Rb2TeAt6 in I4/m | HSEsol | theoretical E_gap: 1.60 eV
CaZr5N6, (010)-oriented slab, around 15 Å thick, {110} surface in the parent cubic setting, substitutional As on the outermost N sites | hybrid DFT (HSE06) | theoretical E_gap: 0.00 eV
Tl2ZrBr6, (001)-oriented slab, ≈12-Å-thick layer with the outermost Br substituted by Cl, indices in the ordered crystal's lattice basis | N12-SX | theoretical E_gap: 3.72 eV
cubic diamond (C), (111) surface plane, 10.3-Å-thick slab passivated with hydrogen | optB88-vdW | theoretical E_gap: 2.68 eV [lab value: bulk C (diamond, Fd-3m): band gap = 5.4 eV (0 K)]
Mg2LaAu4Zn (11-20) in No. 166, film thickness 6.8 Å | hybrid DFT (HSE06) | theoretical E_gap: 0.00 eV
Na2LaYTe4 in No. 10 | optB88-vdW | theoretical E_gap: 1.28 eV
Ag2Cu7 in No. 162 | BEEF-vdW | theoretical E_gap: 0.00 eV
WTiC2 (10-10) in No. 157, film thickness 14.8 Å | r²SCAN+SOC | theoretical E_gap: 0.00 eV
CdHgZn2Te4 (010) in No. 8, film thickness 8.8 Å | hybrid DFT (HSE06) | theoretical E_gap: 2.22 eV
Pd7BiAs2 in No. 69 | hybrid DFT (HSE06) | theoretical E_gap: 0.00 eV
Ir2Co5 in No. 12 | DFT (r2SCAN) | theoretical E_gap: 0.00 eV
Pt4Cu3Al3 in No. 156 | HSEsol | theoretical E_gap: 0.00 eV
ordered AlP0.5As0.5 (11-20) in No. 187, film thickness 7.3 Å | MVS | theoretical E_gap: 0.00 eV
Mg2CdZnO4 in P3m1, (11-20) surface, 6.7 Å film | HSEsol | theoretical E_gap: 2.98 eV
SrTa2O6 in No. 12 | HSEsol | theoretical E_gap: 5.69 eV [lab value: SrTa2O6 (Pnma): band gap = 4.4 eV (powder, diffuse-reflection absorption spectroscopy)]
Cd2ZnTe3 (010) in No. 9, film thickness 20.2 Å | hybrid DFT (HSE06) | theoretical E_gap: 1.97 eV
NaCl-type AmP (001), film thickness 14.0 Å | DFT (PBEsol) | theoretical E_gap: 0.00 eV
BaIrIn2 (001) in No. 63, film thickness 4.0 Å | HSE03+SOC | theoretical E_gap: 0.00 eV
Mg2Nb2O7 in C2/m | r²SCAN+rVV10 | theoretical E_gap: 3.85 eV
RuAgO4 (010) in No. 2, film thickness 14.4 Å | DFT (r2SCAN) | theoretical E_gap: 0.00 eV
Cd2Al8Sb2AsP5Se2 in No. 6 | r²SCAN+D3(BJ) | theoretical E_gap: 1.01 eV
CaBiO2I (110) in No. 63, film thickness 5.2 Å | hybrid DFT (HSE06) | theoretical E_gap: 4.19 eV
Au3SnBi3, (10-11)-oriented slab, ≈14-Å-thick layer with the outermost Bi substituted by As, indices in the ordered crystal's lattice basis | hybrid DFT (HSE06) | theoretical E_gap: 0.00 eV
YMnFeGe2 (100) in No. 119, film thickness 7.8 Å | hybrid DFT (HSE06) | theoretical E_gap: 0.00 eV